LiNbO3-type zinc tin trioxide (under uniaxial strain of +2.4% in the [1-100] direction) was studied in DFT-HSE06, where its calculated band-gap energy equals 3.04 eV. In the lab, unstrained ZnSnO3 (R3c) shows a band gap of 3.4 eV.

Within evGW0@r2SCAN, C16H4Cl4N4 (P-1) (+1% biaxial strain in the (010) plane, other dimensions held) is found to have a calculated band-gap energy of 3.36 eV.

Within r2SCAN+D3(BJ)-ATM, Sn2HfO4 (P42/mbc) is found to have a directionally averaged hole effective mass (harmonic mean) of 1.534 mₑ.

C2H7N3O2 (P-1) was studied in rVV10, where its atomic volume equals 7.8 Å3/atom. Measurements on C2H7N3O2 (P-1) find a volume of 7.98 Å³/atom (293 K, diffraction).